## B1 strontium monoselenide
DFT (r2SCAN) results
volume: 30.9 Å³/atom
measured: volume 30.23 Å³/atom (diffraction)

## strontium gallium bismuth oxide Sr2GaBiO6 (Fm-3m, No. 225), on the lattice of Sr2GaTaO6
DFT-PBEsol results
remark: doubtful
shear modulus (Hill average): 98.33 GPa
Young's modulus (Hill average): 250.3 GPa
elastic constant C11: 337.2 GPa
elastic constant C12: 106.7 GPa
elastic constant C44: 88.41 GPa
Poisson's ratio (Hill average): 0.273

## tin bismuth selenide Sn2Bi2Se5 (Cm, No. 8)
hybrid DFT (HSE06) results
remark: doubtful: the gap is so narrow that the bands may be crossed or inverted
computed band gap: 0.14 eV

## fluorite zirconium(IV) oxide, at 3 GPa
DFT-PBE results
hole mass (harmonic mean over directions): 0.709 m_e